DFT results

Calculations on LiSiBO4 (space group No. 82) with HSE06 yield a computed least direct gap of 9.10 eV.

Calculations on PH4F (space group P4/nmm) with r2SCAN+D4 yield a computed least direct gap of 4.79 eV.

Calculations on CdB2O4 (space group Pc) with r2SCAN yield a computed least direct gap of 4.32 eV.

Calculations on KBiO2 (space group No. 43) with HSE06 yield a computed least direct gap of 3.68 eV.

With r2SCAN+rVV10, we obtain for CuZn(OH)4 (space group P1) a computed least direct gap of 1.47 eV.

Calculations on Na2HfCl6 (sodium hexachlorohafnate) (space group No. 14) with HSE06 yield a computed least direct gap of 5.56 eV.

With HSE06, we obtain for H3SBr (space group No. 160) a computed least direct gap of 5.57 eV.

Calculations on SrAgF4 (space group No. 140) with r2SCAN yield a computed least direct gap of 1.44 eV.

With r2SCAN+U, we obtain for RbVF4 (space group No. 123) a computed least direct gap of 1.75 eV.

Calculations on Ca3TeO6 (space group R-3) with HSE06 yield a computed least direct gap of 5.26 eV.

With PBE, we obtain for BaZrN2 (space group No. 129) a computed least direct gap of 1.08 eV. When BaZrN2 (P4/nmm) is measured, the smallest direct gap is 1.99 eV (298 K, diffuse reflectance).

With r2SCAN+U, we obtain for V7O8 (space group No. 38) a computed least direct gap of 0.48 eV.